Simulation summary

GGA-PBEsol gives Sr3CuFe2O6 (space group P4/mmm) a lattice constant a of 3.855 Å and a lattice constant c of 10.36 Å.
GGA-PBEsol predicts that Mg₂Ag₅ (space group Immm) has a lattice constant a of 2.996 Å, a lattice constant b of 4.012 Å and a lattice constant c of 20.28 Å.
GGA-PBEsol predicts that Co-site Mn (Mn_Co) in costibite cobalt antimony sulfide (space group Pmn2₁) (1 out of 8) has a lattice constant a of 3.532 Å, a lattice constant b of 4.849 Å, a lattice constant c of 5.782 Å, a mean distance from the doped site to its 6 nearest neighbours of 2.390 Å and a change in volume per atom of 0.301 %.
GGA-PBE predicts that ZrNiSi2 (space group Pmn21) has a lattice constant a of 3.877 Å, a lattice constant b of 5.718 Å, a lattice constant c of 5.225 Å, a density of 5.909 g/cm³, a mean distance to the nearest neighbour of 2.466 Å and a shortest distance between two atoms of 2.366 Å.
r2SCAN meta-GGA predicts that SnGe₄Si₇ (space group P1) has a lattice constant a of 3.961 Å, a lattice constant b of 6.871 Å and a lattice constant c of 10.48 Å.
r2SCAN+D3(BJ) gives Sn-site Bi (Bi_Sn) (next to 3 S and 3 Se) in TiSn₂S₃Se₃ (space group P3m1) (25% Bi doping) a lattice constant a of 3.675 Å, a lattice constant c of 18.11 Å, a mean distance from the doped site to its 6 nearest neighbours of 2.756 Å and a change in volume per atom of 1.359 %.
DFT-LDA predicts that Ni₂In₃ (space group P3̄m1) has a lattice constant a of 4.303 Å and a lattice constant c of 5.235 Å. Experiment gives Ni2In3 (P-3m1) a = 4.39 Å (experimental value quoted from a crystallographic compilation).
DFT-LDA predicts that SnSiO4 (space group Cmmm) has a lattice constant a of 6.218 Å, a lattice constant b of 6.372 Å, a lattice constant c of 2.931 Å, a density of 6.027 g/cm³, a mean distance to the nearest neighbour of 1.822 Å and a shortest distance between two atoms of 1.743 Å.